Q: What does HSE06 give for a neutral N vacancy (site 1 of 8) in HfTa2Nb5N8 [P1] (32-atom cell)?
A: The DOS within ~0.4 eV of E_F is 0.195 states/eV per atom.

Task: estimate the r2SCAN result for a neutral palladium-on-scandium antisite defect (Pd_Sc) in hexagonal intermetallic Mg2Sc3Pd3 [No. 193] (32-atom cell).
Answer: average outward relaxation of the first-neighbor shell around the defect -0.035 Å and maximum host-atom displacement Δr_max 0.108 Å

Task: estimate the r²SCAN+SOC result for the orthorhombic intermetallic Pd5Sn(110) surface [No. 67] (4.5 Å film).
Answer: workfunction 5.0 eV

Task: estimate the PET-MAD-S 1.6 (machine-learned potential) result for the tetragonal intermetallic SrTaIr(100) surface [No. 129] (9.0 Å film).
Answer: γ_surf 1.5 J m⁻²

Q: What does r2SCAN give for the (11-20) surface of UCu2P2 [P-3m1] (7.7 Å film)?
A: The net magnetic moment μ is 0.3 μB/atom.

Task: estimate the r2SCAN result for a neutral oxygen vacancy (V_O) in trigonal Zr2O (zirconium oxide) [No. 164] (27-atom cell).
Answer: DOS within ~0.4 eV of E_F 0.403 states/eV per atom

Q: What does rev-vdW-DF2 give for a neutral strontium vacancy (V_Sr) in tetragonal Sr2RuGaN (strontium ruthenium gallium nitride) [No. 123] (30-atom cell)?
A: The DOS within ~0.4 eV of E_F is 0.500 states/eV per atom.

As measured, FeWO4 (P2/c) has an ordered moment of 4.75 μB (for Fe, at 30 K, by neutron diffraction, on a powder).
Q: What does HSE06 give for ferberite (FeWO4) [P2/c]?
A: The largest local spin magnetic moment μ_spin is 3.562 μ_B.

Q: What does HSE06+D3 give for a 2D slab of monoclinic niobium oxide dibromide (NbOBr2) [No. 5] (2 layers)?
A: The computed minimum direct band gap is 2.129 eV.

Task: estimate the SevenNet-l3i5 (machine-learned potential) result for a copper-for-palladium substitution (Cu_Pd) (site 2 of 4) in tetragonal intermetallic Fe2Pd9Bi [No. 123] (1 in 18).
Answer: energy of substitution 0.1 eV

Q: What does HSE06 give for S substituting for O (4-fold site) in Rb2Li2ThO4 [C2/m] (1 in 16) (remark: doubtful: it includes the strain energy of another functional's geometry)?
A: The energy of substitution is 1.8 eV.

Q: What does r2SCAN give for a neutral titanium vacancy (V_Ti) in trigonal intermetallic ZrTiSn [No. 157] (27-atom cell)?
A: The average outward relaxation of the first-neighbor shell around the defect is -0.238 Å and the maximum host-atom displacement Δr_max is 0.409 Å.